* ordered Sn0.5Si0.5O2 (space group P63, #173): optB88-vdW highest zone-centre vibration of the computed cell 1108 cm⁻¹
* Ga3Cu3SiSe8 (space group P-4, #81): r²SCAN (remark: without LO-TO splitting) highest zone-center phonon 416 cm⁻¹
* PtBa3O4 (space group I4/mmm, #139): LDA formation energy -2.4 eV per atom
* Ba3P2O8 (space group R-3m): HSE06 theoretical band gap 7.0 eV
* TiAgF6 (space group P-1), +1% biaxial strain in the (001) plane: HSE06 largest spin moment on one atom 0.712 μB
* Y3AlAs4 (space group R3m): r²SCAN formation energy -1.0 eV per atom
* Al8La3Sr (space group P3m1, #156): r²SCAN phonon-limited resistivity at 300 K 67 μΩ cm
* Zr2TiS2Se4 (space group P3m1): r2SCAN+rVV10 (remark: without LO-TO splitting) highest zone-center phonon 332 cm⁻¹
* VLiTe2 (space group P63/mmc, #194), in the LiNbTe2 lattice: r²SCAN lowest optical phonon at the zone centre (negative if imaginary) 31.69 cm⁻¹
* Zr3SSe5 (space group P31m, #157): GW (G₀W₀@HSE06) theoretical band gap 1.4 eV
* ordered KSnP0.5Sb0.5 (space group P3m1, #156): MACE-MPA-0 (machine-learned potential) (remark: without LO-TO splitting) highest zone-center phonon 244 cm⁻¹
* Ag4Ru (space group R-3m, #166), in the RuPt4 lattice: PBEsol+SOC theoretical band gap 0.0 eV
* NiCoSrBaO6 (space group F-43m, #216): HSE06 (remark: doubtful; without LO-TO splitting) highest zone-center phonon 541 cm⁻¹
* ZnSrO2 (space group Pnma, #62), at p = 12 GPa: HSE06 lattice constant a 5.575 Å, lattice constant b 3.279 Å, lattice constant c 10.70 Å, density 6.284 g/cm³, mean distance to the nearest neighbour 2.079 Å, shortest distance from Zn to its first shell of neighbours 1.945 Å; vs experiment: ZnSrO2 (Pnma): a = 5.84, b = 3.35, c = 11.37 Å (diffraction, on the paper's own axes)
* VCa5O6 (space group C2/m, #12): PBEsol (remark: not the ground state) largest spin moment on one atom 2.244 μB
* HfSnK2Se4 (space group P2/m, #10), +3.38% shear deformation between [100] and [010]: HSE06 theoretical smallest direct gap 0.786 eV